DFT results

[DFT (PBEsol)] cubic NiSi2 (space group Fm-3m, no. 225), at 8 GPa (remark: without LO-TO splitting): highest phonon wavenumber at q = 0 (without LO–TO splitting) = 360 1/cm
[DFT (PBEsol)] hexagonal MoP (space group P-6m2, no. 187), +4.5% biaxial strain in the (10-10) plane (remark: without LO-TO splitting): highest phonon wavenumber at q = 0 (without LO–TO splitting) = 372 1/cm [experimental value: unstrained MoP (P-6m2): highest zone-centre phonon 409 cm⁻¹ (single crystal, Raman at room temperature)]
[DFT (r2SCAN)] vacancy-ordered double perovskite Cs2TeI6, at 1 GPa (remark: without LO-TO splitting): highest phonon wavenumber at q = 0 (without LO–TO splitting) = 163 1/cm
[DFT (r2SCAN)] HfIr3 (space group Pm-3m), -1.2% biaxial strain in the (001) plane (remark: without LO-TO splitting): highest phonon wavenumber at q = 0 (without LO–TO splitting) = 182 1/cm
[DFT (PBEsol)] rock salt HfC (space group Fm-3m, no. 225), +3% uniaxial strain along [001], other dimensions held (remark: without LO-TO splitting): highest phonon wavenumber at q = 0 (without LO–TO splitting) = 451 1/cm
[DFT (r2SCAN)] CrB-type CaSi, +1.6% biaxial strain in the (001) plane (remark: without LO-TO splitting): highest phonon wavenumber at q = 0 (without LO–TO splitting) = 380 1/cm [experimental value: CaSi (Cmcm): highest zone-centre phonon 355.9 cm⁻¹ (film, micro-Raman at room temperature)]
[PET-OMAD-S (machine-learned potential)] orthorhombic SiSn (space group Imm2, no. 44) (remark: without LO-TO splitting): highest phonon wavenumber at q = 0 (without LO–TO splitting) = 412 1/cm
[PET-MAD-S 1.6 (machine-learned potential)] tetragonal ScInN2 (space group P-4m2, no. 115) (remark: without LO-TO splitting): highest phonon wavenumber at q = 0 (without LO–TO splitting) = 585 1/cm